With LDA (VWN), we obtain for Zr4CN (Cmmm) a density of states within about 0.2 eV of the Fermi level of 0.658 states/eV per atom.
With r2SCAN+rVV10, we obtain for Pt5Al (Cmmm) a density of states within about 0.2 eV of the Fermi level of 0.773 states/eV per atom.
With r2SCAN+D3(BJ), we obtain for ZrV2C2 (Immm) a density of states within about 0.2 eV of the Fermi level of 0.354 states/eV per atom.
With vdW-DF-cx, we obtain for BaSrPdAg (Amm2) (+2% isotropic strain within the (001) plane) a density of states within about 0.2 eV of the Fermi level of 0.517 states/eV per atom, a mean Fermi velocity of 4.911 10⁵ m/s, an energy relative to the unstrained cell of 4.551 meV/atom and a mean in-plane stress, positive in tension of 1.202 GPa.
Calculations on CuMnAs (P4/nmm) with MS-B86bl (remark: not the ground state) yield a density of states within about 0.2 eV of the Fermi level of 0.494 states/eV per atom, a spin polarisation near the Fermi level of -19.02 % and a largest spin moment on one atom of 3.476 μB. Experiment gives CuMnAs (tetragonal Cu2Sb type, P4/nmm) an ordered moment of 3.6 μB (film, for Mn, 300 K, neutron diffraction).
Calculations on Pb3As4 (P-43m) with rev-vdW-DF2 yield a density of states within about 0.2 eV of the Fermi level of 0.192 states/eV per atom, a shear modulus (Hill average) of 14.36 GPa, a Young's modulus (Hill average) of 37.06 GPa, an elastic constant C11 of 43.23 GPa, an elastic constant C12 of 22.53 GPa and an elastic constant C44 of 17.89 GPa.
Calculations on YRuIr (Imma) (+3% biaxial strain parallel to (001), zero out-of-plane strain) with r2SCAN+SOC yield a density of states within about 0.2 eV of the Fermi level of 0.997 states/eV per atom, an energy relative to the unstrained cell of 38.77 meV/atom and a mean in-plane stress, positive in tension of 10.85 GPa.
With BEEF-vdW, we obtain for ordered Sn0.4Si0.2Ge0.4 (Cm) a density of states within about 0.2 eV of the Fermi level of 0.061 states/eV per atom.